When bulk Ge2SSe (alloy, Pnma) is measured, the smallest direct gap is 1.38 eV (polarised absorption and photoreflectance). With HSE06@PBE, we obtain for a sheet of Ge2SSe in P21/m (4 layers) a calculated smallest direct gap of 1.680 eV.
With HSE06@PBE, we obtain for a 2D form of tetragonal LiSbO$_2$ in P4mm (1-layer slab) a calculated smallest direct gap of 3.953 eV.
Calculations on the (10$\bar{1}$0) facet of trigonal Al$_6$C$_3$SeS$_2$ in P31m (5.2 Å thick) with PBEsol yield a calculated smallest direct gap of 0.820 eV.
Calculations on the (10$\bar{1}$0) facet of hexagonal CsCaBr$_3$ (cesium calcium bromide) in P6$_3$/mmc (20.0 Å thick) with PBE0@PBE yield a calculated smallest direct gap of 6.510 eV.
Experimentally, bulk GeS (Pnma) has a smallest direct gap of 1.59 eV (single crystal, 295 K, photoreflectance). Calculations on a 2D form of alpha-germanium monosulfide (3 layers thick) with rev-vdW-DF2 yield a calculated smallest direct gap of 1.322 eV.
Experiment gives Li2ZrO3 (C2/c) a smallest direct gap of 5.5 eV (powder, UV-vis diffuse reflectance). With r2SCAN, we obtain for monoclinic lithium zirconate in C2/c a calculated smallest direct gap of 4.456 eV.
Calculations on the (010) facet of monoclinic YSc$_2$N$_3$ in C2/m (14.8 Å thick) with PBE0 yield a calculated smallest direct gap of 1.952 eV.
With HSE06@PBE, we obtain for a 2D form of monoclinic W$_2$MoS$_3$Se$_3$ in Cm (2 layers thick) a calculated smallest direct gap of 2.132 eV.